formula, symmetry, case, method, remark, result, measured
C3Si, Pmma, -, DFT-r2SCAN, -, volume 8.0 Å³ per atom, -
ordered Si0.5Ge0.5, No. 156, -, DFT-PBEsol, -, elastic Debye temperature 451.9 K, -
InFeO4, No. 14, on the lattice of RuInO4, DFT-PBEsol, -, density of states within about 0.4 eV of the Fermi level 0.319 states/eV per atom; spin polarisation near the Fermi level -23.27 %; largest spin moment on one atom 2.220 μB, -
MnIr4CuCd2, P4/mmm, -, DFT-PBEsol, doubtful: it relaxed to a cell whose proportions differ from the given one's by over 8%, magnetic moment 0.00 μB per atom, -
C7H4I2Se, No. 11, -, PET-MAD-S 1.6+D3(BJ) (machine-learned potential), -, shear modulus (Hill average) 6.00 GPa; Young's modulus (Hill average) 15.00 GPa; Poisson's ratio (Hill average) 0.251, -
Mg4La4BiAs3O2, Amm2, -, optPBE-vdW, -, density of states within about 0.4 eV of the Fermi level 0.487 states/eV per atom, -
SnS2, No. 14, -, HSE06+D3, -, mean distance from the S site to its 2 nearest neighbours 2.403 Å, -
Al7NSb6, No. 119, -, MS0, -, electron effective mass 0.33 electron masses, -
SnSi2, No. 225, -, GFN1-xTB (tight binding), -, volume 21.8 Å³ per atom, -
MgCdZnS3, P63mc, -, DFT-HSE06, -, electron effective mass 0.21 electron masses, -
BiSc8SbTe6, No. 42, +2% uniaxial strain along [010], r²SCAN+SOC, -, density of states within about 0.4 eV of the Fermi level 0.639 states/eV per atom, -
V3Te2Se4, No. 8, +2% uniaxial strain along [010], r²SCAN+D3(BJ), -, longest distance from Te to its first shell of neighbours 2.752 Å; mean transverse strain -0.596 %, -
stannite Cu2CdGeSe4, I-42m, -1.5% biaxial strain in the (100) plane, PET-OMat-S+D3(BJ) (machine-learned potential), -, volume 22.6 Å³ per atom, -
AgInSe2, P1, -, DFT-PBEsol, -, volume 27.4 Å³ per atom, AgInSe2 (I-42d): volume 27.00 Å³/atom (diffraction)
C4H5N3O2, No. 1, -1.5% uniaxial strain along [100], r²SCAN+D3(BJ), -, "hole mass (harmonic mean over directions) 1.703 m_e; energy relative to the unstrained cell -0.010 meV/atom; uniaxial stress, positive in tension 0.011 GPa", -
Hf2InCuO6, No. 146, -, DFT-HSE06, -, computed band gap 2.86 eV, -
ZrNbHfS6, No. 146, -, r²SCAN+rVV10, -, bulk modulus 41 GPa, -
Sn3Ga5, No. 123, -, PET-OMAD-S (machine-learned potential), -, volume 21.1 Å³ per atom, -
BiScZn, No. 129, -, vdW-DF2, -, lowest optical phonon at the zone centre (negative if imaginary) 52.85 cm⁻¹, -
Al4CO4, No. 36, "+2% biaxial strain in the (001) plane, other dimensions held", DFT-r2SCAN, -, electron effective mass 0.38 electron masses, -
Al4P3Bi, No. 121, -, optB88-vdW, -, volume 23.8 Å³ per atom, -
Ta2V4FeIr, Pm, -, DFT-PBEsol, -, formation energy -0.29 eV per atom, -
MoNbHf4N6, No. 38, -, DFT-PBEsol, -, bulk modulus 297 GPa, -
SnCl3Br, No. 31, at 0.5 GPa, TASK, -, hole mass (harmonic mean over directions) 2.480 m_e, -
K2Cs4SbP, No. 187, "+2% uniaxial strain along [0001], other dimensions held", DFT-PBEsol, -, "energy relative to the unstrained cell 1.111 meV/atom; uniaxial stress, positive in tension 0.403 GPa", -
SnMg2Pb2Se5, No. 160, -, DFT-PBEsol, -, computed band gap 0.21 eV, -
TiLaNO2, No. 24, +3% biaxial strain in the (001) plane, r²SCAN+rVV10, -, volume 12.7 Å³ per atom, -
GaInZnSe3Te, No. 1, -, DFT-HSE06, -, electron effective mass 0.16 electron masses, -
tetragonal perovskite TiPbO3, -, +2.25% shear strain between [110] and [001], MACE-MPA-0 (machine-learned potential), -, energy relative to the unstrained cell 0.778 meV/atom; shear stress 0.762 GPa, -
Sn3ZrSSe7, No. 8, -, rev-vdW-DF2, -, formation energy -0.59 eV per atom, -
Ag2SrSe2, No. 15, -, DD-r²SCANH, -, computed smallest direct gap 1.716 eV, -
TiHfScKO6, No. 216, -, DFT-HSE06, -, computed band gap 2.40 eV, -